Computed values

- orthorhombic Hf3GeO8 in Amm2: PET-OMat-S (machine-learned potential) volume 11.2 Å³ per atom
- tetragonal Ba2La2MnO6 in I4/mmm, under uniaxial strain of -1% in the [110] direction: PBEsol volume 16.4 Å³ per atom
- trigonal Ga2AlP2As in P3m1, under uniaxial strain of +2% in the [1-100] direction: PBEsol volume 21.2 Å³ per atom
- orthorhombic Ta3As5 in Pmmm, at p = 8 GPa: r2SCAN volume 16.2 Å³ per atom
- trigonal CuBiS2 in P3m1: SevenNet-l3i5 (machine-learned potential) volume 24.1 Å³ per atom; vs lab value: CuBiS2 (Pnma): volume 21.81 Å³/atom (diffraction)
- monoclinic Mg2SnSiO6 in Cm: r2SCAN volume 11.6 Å³ per atom
- rock-salt HfC: LDA volume 12.0 Å³ per atom
- tetragonal Ti2Mo2CN in I-4m2, at p = 12 GPa: PBE volume 12.1 Å³ per atom
- monoclinic Ge6Sn2Se7Te in Pm: PBEsol volume 23.6 Å³ per atom
- wurtzite ZnS in P63mc, +0.5% uniaxial strain along [0001]: PET-OMAD-S (machine-learned potential) volume 19.3 Å³ per atom; vs lab value: unstrained ZnS (P63mc): volume 19.81 Å³/atom (diffraction)
- SnZnO2 in P3m1: PBEsol volume 14.8 Å³ per atom
- tetragonal NaBiSe2 in P4/mmm: PBE volume 26.5 Å³ per atom